| formula | symmetry | method | remark | highest optical phonon frequency at Γ [cm^-1] | measured |
|---|---|---|---|---|---|
| Nb9VO25 | I-4 | r2SCAN | has imaginary modes; without LO-TO splitting | 1001 | - |
| orthorhombic copper metagermanate | - | PBEsol+U | without LO-TO splitting | 837 | highest zone-centre phonon 890.9 cm⁻¹ (orthorhombic, non-dimerized, single crystal, inelastic neutron scattering) |